Computed values

| Crystal | Symmetry | System | Method | Remark | Result | lab value |
|---|---|---|---|---|---|---|
| Sn<sub>2</sub>PtS<sub>3</sub>Se<sub>3</sub> | - | neutral point defect V<sub>Se</sub> (site 1 of 3) in a sheet, 27-atom cell | HSE06@PBE | - | calculated widest DOS gap near the Fermi level E<sub>F</sub> 1.297 eV; calculated energy gap between occupied and unoccupied states 1.297 eV | - |
| nickeline (NiAs) | P63/mmc | (11-20) surface, 5.5 Å film | vdW-DF-cx | - | work function φ 5.0 eV | - |
| ordered Al<sub>0.75</sub>In<sub>0.25</sub>N | P-43m | - | SevenNet-l3i5 (machine-learned potential) | - | isotropic shear modulus μ (Hill approximation) 93.78 GPa; polycrystalline Young's modulus (Hill) 237.6 GPa; mixing energy relative to InN and AlN in the F-43m structure 54.43 meV per atom; Voigt-Reuss-Hill Poisson ratio ν<sub>VRH</sub> 0.267; empirical Vickers hardness estimate 14.16 GPa; aggregate compressional wave velocity V<sub>P</sub> 8.145 km/s | - |
| ZrTiN2 | R-3m | (10-10) surface, 5.4 Å film | LDA | doubtful: it includes the strain energy of another functional's geometry | surface energy 3.2 J/m² | - |
| M'-yttrium tantalate | P2/c | point defect Hf<sub>Y</sub>, 12.5% Hf | PBEsol | - | lattice parameter a 5.087 angstrom; length of lattice vector b 5.400 angstrom; c 5.258 angstrom; mean dopant-site bond length (CN = 8) 2.224 angstrom; per-atom volume change ΔV/V<sub>0</sub> -1.315 % | - |
| HfZrTiN<sub>3</sub> | I4mm | - | WC | - | average DOS within approximately ±0.4 eV of the Fermi level 0.356 states/eV per atom | - |
| GaAlNP | R3m | (11-20) slab, 6.9 Å film | PET-MAD-S 1.6 (machine-learned potential) | - | surface energy 0.6 J/m² | - |
| Ni3S2 | R32 | - | PBE | doubtful: it includes the strain energy of another functional's geometry | ΔH<sub>f</sub> -0.4 eV atom⁻¹ | formation enthalpy -210 kJ/mol |
| NaFeAs | - | (100) film, about 8 Å thick (on the ordered crystal's own axes), with Sn for the outermost As | PBE | - | average nearest-neighbor distance 2.577 angstrom; vertical distance between the top and bottom atoms 6.912 angstrom; distance from a substituted site to the nearest host atom in the film 2.549 angstrom | - |
| Ta<sub>2</sub>W<sub>2</sub>CN<sub>3</sub> | Fmm2 | - | WC | - | cell volume per atom 10 A^3/atom | - |
| tetragonal SrTiO3 | I4/mcm | (100) surface, 8.2 Å film | r²SCAN | - | calculated minimum direct band gap 2.833 eV | bulk SrTiO3 (I4/mcm): band gap 3.2 eV (single crystal, 4.2 K, spectroscopic ellipsometry) |
| ordered Li<sub>3</sub>Sb<sub>0.5</sub>As<sub>0.5</sub> | R-3m | neutral point defect V<sub>Sb</sub>, 32-atom cell | PBEsol | doubtful: the moment doesn't fit the electron count, so bands are partly filled on this k-mesh | total spin magnetic moment of the cell 0.778 μ_B; largest on-site spin moment 0.015 μ_B | - |
| MgSnO<sub>2</sub> | P2<sub>1</sub>/m | (010) slab, 3.5 Å film | r²SCAN | - | ionization potential (IP) 4.9 eV | - |
| carbon | - | point defect P<sub>C</sub> in a sheet, 1 in 32 | PBEsol | - | ionization potential (IP) 4.4 eV | - |
| Au<sub>3</sub>AsS<sub>3</sub> | R3c | - | PBEsol | - | static dielectric constant κ 14 | - |
| ThCr2Si2-type ScCo<sub>2</sub>Si<sub>2</sub> | - | (100) slab, 3.7 Å film | PBEsol | - | average DOS within approximately ±0.2 eV of the Fermi level 0.906 states/eV per atom | - |